Calculated properties

## orthorhombic BiSbSe3 (Pnma)
a Pourbaix diagram (r²SCAN+D4, with tabulated energies of ions and oxides) results
highest atomic fraction in aqueous or gaseous species (excluding O and H atoms) at pH 1 over the potential range −0.7 to 0.7 V: 80 %
volume of oxygen-bearing solid products relative to the original volume at the maximum Pourbaix decomposition energy (pH 1, −0.7 to 0.7 V): 0.0
maximum Pourbaix decomposition energy at pH 1 from −0.7 to 0.7 V: 0.89 eV atom⁻¹

## SnLi4S4 (C2/c, #15)
r²SCAN results
formation energy from the elements: -1.14 eV atom⁻¹

## PtCs2I2Cl4 (I4/mmm, #139)
r²SCAN+rVV10 results
mass per unit volume: 4.89 g/cm³
E_hull (compound itself excluded from the hull): 8 meV/atom
crystal binding energy relative to isolated atoms: 3.14 eV atom⁻¹

## V2SbTe (Pmm2, #25)
GGA-PBEsol results
net magnetic moment μ: 0.00 μB/atom

## CrBa2KTe5 (Amm2, #38)
r²SCAN+rVV10 results
mass per unit volume: 5.60 g/cm³
E_hull (compound itself excluded from the hull): 41 meV/atom
crystal binding energy relative to isolated atoms: 3.67 eV atom⁻¹
N(E_F): 0.23 per eV per atom

## CdMg2F6 (R-3, #148)
r²SCAN+rVV10 results
volume: 12.4 Å³ per atom

## GaInMnO4 (R3m, #160)
r²SCAN+U results
net magnetic moment μ: 0.00 μB/atom

## Pt2Sr (P6/mmm, #191)
GGA-PBE results
volume: 24.2 Å³ per atom

## POI2Br (P-1)
rev-vdW-DF2 results
volume: 33.1 Å³ per atom

## PdSe6Cl2 (P2_1/c, #14)
r²SCAN+rVV10 results
mass per unit volume: 4.64 g/cm³
E_hull (compound itself excluded from the hull): 7 meV/atom
crystal binding energy relative to isolated atoms: 2.86 eV atom⁻¹

## GaMo4S8 (F-43m)
r²SCAN results
calculated minimum vertical gap between the valence and conduction bands: 0.42 eV

## AlCu2NaP2 (Ibam, #72)
vdW-DF3-opt2 results
volume: 19.5 Å³ per atom

## IrLaCsH5 (P4/nmm, #129)
HSE results
calculated minimum vertical gap between the valence and conduction bands: 0.62 eV

## BaZn2As2 (P-3m1)
r²SCAN results
mass per unit volume: 5.77 g/cm³
E_hull (compound itself excluded from the hull): 39 meV/atom
crystal binding energy relative to isolated atoms: 2.94 eV atom⁻¹

## Fe2HfSi2 (I4/mmm, #139), no spin
r²SCAN results
elastic shear modulus: 102 GPa
elastic modulus: 263 GPa

## InNb3 (P4/mmm, #123)
r²SCAN results
volume: 18.9 Å³ per atom
measured: InNb3 (Pm-3n): volume 18.64 Å³/atom (diffraction)